DFT results

H<sub>4</sub>GeNI<sub>3</sub> (space group R3) / LDA (remark: doubtful: it relaxed to a cell whose proportions differ from the given one's by over 8%) / V/N 21.1 Å^3/atom
Sr<sub>2</sub>TeSe<sub>2</sub> (space group I4/mmm), pressure: 3 GPa / AM05 / V/N 28.0 Å^3/atom
TiNb<sub>5</sub>B<sub>3</sub> (space group R3) / r²SCAN / V/N 14.6 Å^3/atom
cubic Laves phase NbCo<sub>2</sub>, -3% [001] uniaxial strain / GGA-PBEsol / V/N 12.1 Å^3/atom; vs lab value: unstrained NbCo2 (Fd-3m): volume = 12.95 Å³/atom (diffraction)
LaInHgTe3 (space group Cmcm) / PET-OMat-S (machine-learned potential) / V/N 35.4 Å^3/atom
Si<sub>2</sub>CN<sub>4</sub> (space group Aea2) / GFN1-xTB (tight binding) / V/N 14.3 Å^3/atom
Mn3Fe3PdNi (space group Cmme) / GGA-PBEsol / V/N 11.9 Å^3/atom
HfWTi2Si4 (space group Pmm2), at 3 GPa / r²SCAN / V/N 15.2 Å^3/atom
CsHgInF<sub>6</sub> (space group P312) / OFR2 / V/N 20.9 Å^3/atom
Co2Pt3Ni2 (space group I4mm) / EAM (force field) / V/N 12.5 Å^3/atom
MnCo (space group Pm-3m) / MACE-MPA-0 (machine-learned potential) / V/N 11.9 Å^3/atom
ordered Cu<sub>2</sub>GeTe<sub>0.5</sub>S<sub>0.5</sub>Se<sub>2</sub> (space group Cm), (010) plane strained biaxially by -3% / PET-OMat-S (machine-learned potential) / V/N 21.7 Å^3/atom
Ta<sub>6</sub>Pt<sub>7</sub> (space group R-3m) / EAM (force field) / V/N 17.1 Å^3/atom
ordered Sn<sub>0.375</sub>Ge<sub>0.25</sub>Si<sub>0.375</sub> (space group P3m1), pressure: 2 GPa / GGA-PBEsol / V/N 24.9 Å^3/atom
Zn2Cd4Se3Te3 (space group Cm) / GGA-PBEsol / V/N 29.0 Å^3/atom
ScBi (space group Pm-3m) / SCAN / V/N 25.1 Å^3/atom